Computed values

| crystal | symmetry | theory | remark | result | experimental value |
|---|---|---|---|---|---|
| LiEuPSe4 | Ama2 | revPBE | - | lattice constant a 9.375 Å; lattice constant b 10.307 Å; lattice constant c 8.655 Å | a = 10.559, b = 10.415, c = 6.492 Å (crystal structure refinement, on the paper's own axes) |
| Hf₂Au | I4/mmm | r²SCAN+D4 | - | volume 20.2 Å³/atom | volume 20.19 Å³/atom (diffraction) |
| LaNi | Cmcm | vdW-DF-cx | - | volume 21.8 Å³/atom | - |
| IrAs3 | Im-3 | optB88-vdW | - | lattice constant a 8.598 Å | a = 8.467 Å (skutterudite, 298 K) |
| α-silver gallium oxide | - | BEEF-vdW | - | bulk modulus 127 GPa | bulk modulus 172 GPa (delafossite, powder, high-pressure X-ray diffraction) |
| europium iron garnet (Eu₃Fe₅O₁₂) | Ia-3d | r²SCANh | - | lattice constant a 12.462 Å | a = 12.498 Å (garnet) |
| orthorhombic BaBr2 | Pnma | optB86b-vdW | - | lattice constant a 8.211 Å; lattice constant b 4.925 Å; lattice constant c 9.912 Å | a = 8.276, b = 4.956, c = 9.919 Å (quoted from Brackett et al., on the paper's own axes) |
| terbium tetraboride (TbB₄) | P4/mbm | PBE+D3 | - | volume 10.0 Å³/atom | volume 10.22 Å³/atom (diffraction) |
| rock-salt lithium iodide | - | vdW-DF2 | - | isotropic shear modulus 10.5 GPa; isotropic Young's modulus 26.6 GPa; isotropic Poisson's ratio 0.270; elastic constant C11 28.0 GPa; elastic constant C12 14.9 GPa; elastic constant C13 14.9 GPa | shear modulus 10.89 GPa (rock salt, single crystal, 295 K, Hill average of single-crystal constants, ultrasonic pulse), Young's modulus 27.45 GPa (NaCl structure, polycrystal, 298 K, Voigt-Reuss-Hill average of single-crystal constants, from single-crystal elastic constants), Poisson's ratio 0.261 (rock salt, single crystal, 295 K, Hill average of single-crystal constants, ultrasonic pulse), C11 28.5 GPa (rock salt, single crystal), C12 14.21 GPa (NaCl type, single crystal, 295 K) |
| skutterudite cobalt triphosphide | - | PBE | - | volume 14.4 Å³/atom | volume 14.33 Å³/atom (diffraction) |
| half-Heusler titanium cobalt antimonide | - | PBE | - | isotropic shear modulus 75.8 GPa; isotropic Young's modulus 193 GPa; isotropic Poisson's ratio 0.273; elastic constant C11 260 GPa; elastic constant C12 82.7 GPa; elastic constant C13 82.7 GPa | Young's modulus 196 GPa (half-Heusler, polycrystal, spark plasma sintered, PEM) |
| trirutile zinc tantalate | - | PBE | - | formation energy -2.52 eV/atom | - |
| hexagonal Ce₃Al | - | r²SCAN+rVV10 | - | lattice constant a 6.710 Å; lattice constant c 5.283 Å | a = 7.04, c = 5.45 Å (hexagonal) |
| NaInTe₂ | I4/mcm | r²SCAN0 | - | lattice constant a 8.351 Å; lattice constant c 7.229 Å | a = 8.33 Å |
| dicalcium cuprate (Ca₂CuO₃) | Immm | revPBE+D3 | - | elastic constant C33 269 GPa; elastic constant C44 104 GPa; elastic constant C66 41.3 GPa | - |
| CuCd(SeO₃)₂ | P2₁/c | RPBE | it relaxed far from the starting structure | volume 18.0 Å³/atom | volume 14.13 Å³/atom (293 K, diffraction) |
| MnP-type nickel monosilicide | Pnma | PBE0 | - | bulk modulus 187 GPa | bulk modulus 165 GPa (powder, 300 K, synchrotron X-ray diffraction in a diamond anvil cell) |
| Ca₁₀Ge₁₆B₆O₅₁ | Pba2 | revPBE+D3 | - | lattice constant a 15.202 Å; lattice constant b 26.507 Å; lattice constant c 4.748 Å | - |
| LiYF4 | I41/a | PBE | - | highest phonon at Γ with LO-TO splitting 550 cm⁻¹ | - |
| Sr | Fm-3m | vdW-DF3-opt2 | - | elastic constant C33 15.7 GPa; elastic constant C44 15.6 GPa; elastic constant C66 15.6 GPa | C44 9.9 GPa (from measured phonon spectra) |
| zinc-blende ZnSe | F-43m | r2SCAN | - | volume 22.8 Å³/atom | volume 22.76 Å³/atom (diffraction) |
| Sc₅Ge₃ | P6₃/mcm | r2SCAN | - | volume 20.2 Å³/atom | - |
| molybdenum sesquisulfide (Mo₂S₃) | P2₁/m | PBEsol | - | formation energy -0.81 eV/atom | formation enthalpy -98 kcal/mol (298 K) |
| mercuric sulfate (HgSO₄) | Pmn2₁ | HSE06, corrected for spin-orbit coupling | - | theoretical least direct gap 3.70 eV | - |